Compound; Symmetry; System; Functional; Remark; Result; expt.
Ca4InBi; P4mm; -; PBE; -; minimum optical phonon frequency ω_min at the Γ point (imaginary modes negative) 54.02 1/cm; -
CuAu-ordered AsGa₂P; -; +0.5% biaxial strain parallel to (001); PET-OMAD-S (machine-learned potential); -; "ΔE vs. the undeformed cell 0.362 meV per atom; mean in-plane stress σ∥ (positive = tensile) 0.542 GPa"; -
AgBi₄Co; P2₁/c, No. 14; -; vdW-DF-cx; -; DOS near EF (about ±0.4 eV) 0.660 states/eV per atom; -
AlBBaF₂O₃; P6̄2c, No. 190; uniaxial strain ε = +0.75% along [0001]; r2SCAN; doubtful; reciprocal of the direction-averaged inverse hole effective mass 4.735 m_0; -
monoclinic O₂Zr; -; -; PBEsol; -; ΔE vs. fluorite phase -47.95 meV per atom; -
PdS₃SeW; P3m1, No. 156; -; rev-vdW-DF2; -; volume 19.1 Å³ per atom; -
O₉Te₂V₂; Fdd2, No. 43; +3% biaxial strain parallel to (001); PBEsol; -; volume 13.5 Å³ per atom; unstrained O9Te2V2 (Fdd2): volume 13.21 Å³/atom (diffraction)
Hf3ZrO8; Amm2; +1.5% biaxial strain in the (001) plane; PBE; -; "longest O–neighbour distance in the first coordination sphere 2.093 Å; εzz (z normal to the (001) plane) -0.556 %"; -
SbTe₄; P4/mcc, No. 124; +2.4% (001) biaxial strain, out-of-plane dimension fixed; PBEsol; -; "mean nearest-neighbour distance 2.935 Å; minimum distance from Sb to its nearest neighbors 3.231 Å; longest Sb–neighbour distance in the first coordination sphere 3.231 Å"; -
MoNb₂Se₈W; Pmm2, No. 25; -; rev-vdW-DF2; -; E_f -0.74 eV per atom; -
hcp Al; P6₃/mmc, No. 194; -; SevenNet-0 (machine-learned potential); -; volume 16.5 Å³ per atom; Al (Fm-3m): volume 16.41 Å³/atom (diffraction)
ScGaN2; P3m1; -; PBEsol; -; volume 12.8 Å³ per atom; -
SSeZn₂; P3m1, No. 156; +4.5% biaxial strain parallel to (0001); HSE06@PBE; -; calculated minimum direct band gap 2.353 eV; -
Ba₂MnO₆Sn; P4/mmm, No. 123; -; PBE; not the ground state; "N(EF) 0.148 states/eV per atom; spin polarization near EF 99.99 %; maximum local spin moment 2.480 μ_B"; -
AgAlLi₄Sn₂; C2/m, No. 12; -; PET-OMAD-S (machine-learned potential); -; "GH 17.39 GPa; polycrystalline Young's modulus (Hill) 44.68 GPa; Poisson's ratio (Voigt–Reuss–Hill average) 0.285; longitudinal acoustic velocity (polycrystalline average) 3.635 km s⁻¹; polycrystalline shear wave velocity 1.994 km s⁻¹; Debye characteristic temperature from elastic data 248.1 K"; -
CdCuMg₂O₄; Pmm2, No. 25; under 6 GPa; PBE+D3(BJ); -; "cell parameter a 5.393 Å; b lattice parameter 5.371 Å; unit cell dimension c 2.878 Å; ρ 5.749 g/cc; mean nearest-neighbour distance 2.022 Å; average distance from the Mg site to its 4 nearest neighbors 2.055 Å"; -
I₂La; -; sheet; r2SCAN; -; workfunction 3.81 eV; -
AgZr₃; Pm3̄m, No. 221; -1% biaxial strain parallel to (001); PBEsol; -; "ρ 7.780 g/cc; mean nearest-neighbour distance 3.041 Å; minimum distance from Ag to its nearest neighbors 3.041 Å; longest Ag–neighbour distance in the first coordination sphere 3.077 Å; εzz (z normal to the (001) plane) 1.342 %"; -
SrNbO2S; P4/mmm; -; LAK; -; DOS near EF (about ±0.2 eV) 0.303 states/eV per atom; -
HfSi2N4; Cc; -; PET-OMAD-S (machine-learned potential); -; E_f -1.27 eV per atom; -
PdS; P6₃mc, No. 186; -; LDA; doubtful: it includes the strain energy of another functional's geometry; energy per atom referenced to the P42/m structure 321.0 meV per atom; -
Cd₂EuSb₂; P3̄m1, No. 164; under 6 GPa; PBEsol+U; doubtful; "DOS near EF (about ±0.2 eV) 0.046 states/eV per atom; spin polarization near EF 57.93 %"; -
Li2AuSb; F-43m; +2.4% uniaxial strain along [111]; LAK; -; volume 18.7 Å³ per atom; unstrained Li2AuSb (F-43m): volume 16.71 Å³/atom (diffraction)
C₂SiTaTi₂; P6₃mc, No. 186; -; MACE-MPA-0 (machine-learned potential); -; volume 12.2 Å³ per atom; -
AgInO; Cmme, No. 67; under 9 GPa; PBEsol; -; volume 15.8 Å³ per atom; -
wurtzite MgO; -; +2% biaxial strain parallel to (112̄0); PBEsol; -; volume 12.1 Å³ per atom; unstrained MgO (Fm-3m): volume 9.33 Å³/atom (298 K, diffraction)
NbW3S7Se; Pm; +1% biaxial strain in the (001) plane; r2SCAN+rVV10; doubtful: the average over energy may be far from the value at the Fermi level itself, and can even change the other way; DOS near EF (about ±0.4 eV) 0.217 states/eV per atom; -
MoNbO₆V; Cm, No. 8; -; PBE; -; E_f -2.23 eV per atom; -
AlAsO4; P3121; +2% biaxial strain in the (0001) plane; PBE; -; calculated band gap Eg 3.79 eV; -
Ga₃InS₄; P3m1, No. 156; -; r2SCAN+D4; -; calculated minimum direct band gap 1.802 eV; -
O₆SnSr₂Zr; I4/m, No. 87; +0.75% biaxial strain parallel to (001); r2SCAN; -; εzz (z normal to the (001) plane) -0.444 %; -
O₅RuW; I4mm, No. 107; -; LAK; -; "DOS near EF (about ±0.2 eV) 0.354 states/eV per atom; spin polarization near EF -35.00 %; maximum local spin moment 1.199 μ_B"; -